DFT results

Pb6W2O10Br3Cl in Amm2, -1% uniaxial strain along [001] / PBE / mh* (harmonic average over directions): 0.969 m₀ / strain energy per atom: 0.277 meV/atom / σ_uniaxial (tensile > 0): -0.311 GPa
NbMn10Bi5 in I422 / PBE / largest on-site spin moment: 3.430 μB
CuPt-type In₀.₅Ga₀.₅As, (0001) in-plane biaxial strain of -1% / PBE / lowest ω_opt(Γ) (< 0 if imaginary): 47.81 cm^-1
tetragonal CoSbO₃ in #99 / LDA / largest on-site spin moment: 2.472 μB
trigonal PbZnSSe in #156 / PET-MAD-S 1.6 (machine-learned potential) / lowest ω_opt(Γ) (< 0 if imaginary): 12.54 cm^-1
monoclinic TiSSe in #12, in the HfSSe lattice / HSE06 / calculated lowest direct band-gap energy E_dir: 0.643 eV
cubic calcium tin oxide in #221, in the PbSnO₃ lattice / WC / calculated band-gap energy: 0.7 eV [lab value: unstrained CaSnO3 (orthorhombic perovskite): band gap = 4.4 eV]
PbTiO3 in R3m / PET-OMat-S (machine-learned potential) (remark: without LO-TO splitting) / highest Γ-point phonon frequency: 568 cm^-1 [lab value: PbTiO3 (tetragonal, P4mm): highest zone-centre phonon = 794 cm⁻¹ (single crystal, A1(LO3) mode, Raman)]
trigonal Ga₄Al₂N₃As₃ in #156, (0001) in-plane biaxial strain of -1% / r2SCAN / density of states N(E) averaged over approximately EF ± 0.4 eV: 0.066 states/eV per atom / strain energy per atom: 2.060 meV/atom / avg. in-plane stress (+ = tension): -1.986 GPa
trigonal BaSr₂Hf₃O₉ in #164 / HSE06@PBE / calculated band-gap energy: 5.5 eV
orthorhombic Fe₃Co₂Mn in #65 / PBE / formation energy: 0.0 eV atom⁻¹
monoclinic Si₃CGe₂ in #8 / PET-MAD-S 1.6 (machine-learned potential) / cell volume per atom: 17 Å3/atom
Sr2ZnBi2 in Ibam, +2.4% uniaxial strain along [001] / PBE (remark: doubtful) / density of states N(E) averaged over approximately EF ± 0.2 eV: 0.085 states/eV per atom
Ba2OS in R-3m, +2% biaxial strain in the (0001) plane / PBEsol / a-axis lattice constant: 4.232 Å / unit cell dimension c: 20.25 Å / mass density: 5.117 g/cm³ / nearest-neighbor distance averaged over all atoms: 2.911 Å / shortest bond length from Ba to its first coordination sphere: 2.846 Å / largest Ba–ligand distance in the first coordination shell: 3.105 Å
CsCl-type RuGa / PBEsol / density of states N(E) averaged over approximately EF ± 0.2 eV: 0.945 states/eV per atom / average band velocity magnitude at EF: 4.609 10⁵ m/s / unscreened plasma energy averaged over polarisation directions: 7.329 eV / ρ0λ averaged over transport directions: 5.806 10⁻¹⁶ Ω m²
Sb₂Se₂Te, 2D form, +1.6% in-plane biaxial strain / PBE+D3(BJ) (remark: doubtful) / CBM depth below vacuum: 4.8 eV
tetragonal tantalum dioxyfluoride in #131, (001) in-plane biaxial strain of -3% / PBE / cell volume per atom: 15 Å3/atom
SnGeO4 in Pnc2, +3% biaxial strain in the (001) plane / revTPSS (remark: doubtful) / mh* (harmonic average over directions): 1.724 m₀
monoclinic ordered InP₀.₃₇₅As₀.₂₅Sb₀.₃₇₅ in #6, (100) in-plane biaxial strain of +1.5% / PBEsol / strain energy per atom: 3.866 meV/atom / avg. in-plane stress (+ = tension): 1.438 GPa
CSiO4 in P21 / PBE0@PBE / calculated lowest direct band-gap energy E_dir: 9.233 eV
monoclinic ordered Ta₀.₂₅Nb₀.₇₅As₀.₂₅P₀.₇₅ in #8 / LDA (remark: doubtful) / density of states N(E) averaged over approximately EF ± 0.2 eV: 0.141 states/eV per atom
orthorhombic ZrTaC₂ in #25, -2.25% biaxial strain parallel to (001), zero out-of-plane strain / PBEsol / nearest-neighbor distance averaged over all atoms: 2.214 Å / shortest bond length from C to its first coordination sphere: 2.205 Å / largest C–ligand distance in the first coordination shell: 2.314 Å
trigonal Pb₃Se₂Te in #164, (0001) in-plane biaxial strain of -1.5% / PBEsol / lowest ω_opt(Γ) (< 0 if imaginary): 45.26 cm^-1
tetragonal Sr₃ZrHf₂O₉ in #123 / r2SCAN / cell volume per atom: 14 Å3/atom
triclinic NiZnO₂ in #1 / rigid-ion Morse (force field) (remark: doubtful: it relaxed to a cell whose proportions differ from the given one's by over 8%) / incompressibility: 159 GPa
monoclinic ordered Hf₀.₅Zr₀.₅O₂ in #7, in the HfTiO₄ lattice / PBEsol / CBM effective mass: 0.78 m₀
H2CdO2 in P3m1 / HSE06 / calculated band-gap energy: 2.7 eV [lab value: H2CdO2 (P-3m1): band gap = 4.45 eV (nanostructure, 40 nm, optical absorption)]
monoclinic ordered Ge₀.₅Si₀.₅O₂ in #7, +3% biaxial strain parallel to (001), zero out-of-plane strain / LDA / CBM effective mass: 0.54 m₀
orthorhombic CoNiGeSi in #25, +2.4% biaxial strain parallel to (010), zero out-of-plane strain / PET-OMat-S (machine-learned potential) (remark: doubtful: it relaxed to a cell whose proportions differ from the given one's by over 8%) / strain energy per atom: 14.94 meV/atom / avg. in-plane stress (+ = tension): 7.745 GPa
orthorhombic TiTaNbCo₉ in #38, under uniaxial strain of -3% in the [001] direction / PBE / calculated band-gap energy: 0.0 eV
MnVO2S2 in Pm, at 4 GPa / PBEsol / density of states N(E) averaged over approximately EF ± 0.2 eV: 0.594 states/eV per atom / spin polarization around the Fermi energy: -37.54 % / largest on-site spin moment: 2.257 μB
orthorhombic PdNi₃Si₄ in #38 / MACE-MPA-0 (machine-learned potential) / cell volume per atom: 12 Å3/atom